[PBE+D3(BJ)] InTe (indium(II) telluride) (R3m, No. 160): V/N = 35 Å^3/atom [experiment: InTe (Fm-3m): volume 29.22 Å³/atom (diffraction)]
[DFT-PBEsol] Bi2Se2S (Pnma, No. 62) (remark: doubtful: the cell and its end members may not have kept one structure): enthalpy of mixing ΔH_mix from the Pnma end members Bi2Se3 and Bi2S3 = 10.18 meV atom⁻¹
[DFT-PBEsol] titanium niobium carbide (TiNbC) (P3m1, No. 156), (11-20) surface plane, 7.6 Å slab: mean NN distance = 2.063 angstrom, film thickness measured between the outermost atomic centers = 6.023 angstrom, minimum nearest-neighbour distance = 2.011 angstrom
[AM05] gallium aluminum nitride (GaAlN2) (P3m1, No. 156), neutral N vacancy (next to 1 Al and 3 Ga), 36 atoms per supercell (remark: doubtful: the moment doesn't fit the electron count, so bands are partly filled on this k-mesh): total spin moment ms of the cell = 0.526 μB, largest atomic spin magnetic moment = 0.080 μB
[DFT-PBEsol] intermetallic Li2AgIn (110) (F-43m, No. 216), 6.9 Å slab: E_surf = 0.9 J m⁻²
[DFT-PBEsol] magnesium zinc oxide (Mg4ZnO5) (Immm, No. 71), (010) surface plane, 8.4 Å slab: electron affinity (EA) = 2.2 eV
[vdW-DF2] gallium aluminum arsenide (Ga3Al2As5) (Cm, No. 8), Si atom occupying a Ga lattice site (site 1 of 3), substitution level 1/9 (remark: doubtful: it includes the strain energy of another functional's geometry): substitution energy E_sub = 1.3 eV
[DFT-PBEsol] SbTe2I (Pmma, No. 51), neutral Sb vacancy, 32 atoms per supercell: mean density of states in a window of roughly ±0.4 eV centred on EF = 0.402 states/eV per atom
[PET-OMat-S+D3(BJ) (machine-learned potential)] magnesium zinc chloride (Mg2ZnCl6) (C2/m, No. 12) (remark: without LO-TO splitting): maximum zone-center phonon frequency (no LO-TO splitting) = 345 cm⁻¹
[PBEsol+D3] β-carborundum (remark: doubtful: it includes the strain energy of another functional's geometry): E_f = -0.3 eV/atom [experiment: formation enthalpy -65.3 kJ/mol, or -0.338 eV/atom (β, cubic, 298 K)]
[HSE06@PBE] WMoS2Se2 (P-6m2, No. 187): theoretical largest energy gap near the Fermi level = 1.428 eV, theoretical energy separation between the highest filled and lowest empty states = 1.428 eV [experiment: WMoS2Se2 (alloy, P63/mmc): optical gap 1.74 eV (nanostructure, UV-Vis absorbance)]
[DFT (LDA)] FeCo3, (001) film, about 8 Å thick ({111} on the underlying cubic axes), with Cu for the outermost Fe: workfunction = 5.3 eV
[DFT-PBE] Ta3Nb3C4P2 (R32, No. 155): density = 8.414 g/cm^3, mean NN distance = 2.207 angstrom, lattice constant a = 6.787 angstrom, c lattice constant = 13.83 angstrom, average distance between C and its 5 nearest neighbours = 2.244 angstrom, average distance between P and its 5 nearest neighbours = 2.358 angstrom
[PBE0@PBE] BaSnF4 (P4/nmm), sheet, 2 layers: theoretical bandgap energy = 5.1 eV
[DFT-HSE06] copper indium aluminum oxide (Cu2InAlO4) (C2/m, No. 12), at a (001) biaxial strain of -0.5%, indices referred to the ordered structure's axes: theoretical largest energy gap near the Fermi level = 2.386 eV, theoretical energy separation between the highest filled and lowest empty states = 2.386 eV
[DFT-r2SCAN] intermetallic CaCoAuAl9 (P-6m2, No. 187), Si atom occupying an Al lattice site (10-fold site), substitution level 1/18 (remark: doubtful: it includes the strain energy of another functional's geometry): substitution energy E_sub = 0.8 eV